Calculated properties

rutile VO2 (space group P42/mnm)
functional: r²SCAN+rVV10
cell volume per atom: 9.7 Å^3/atom
measured: volume 9.77 Å³/atom (diffraction)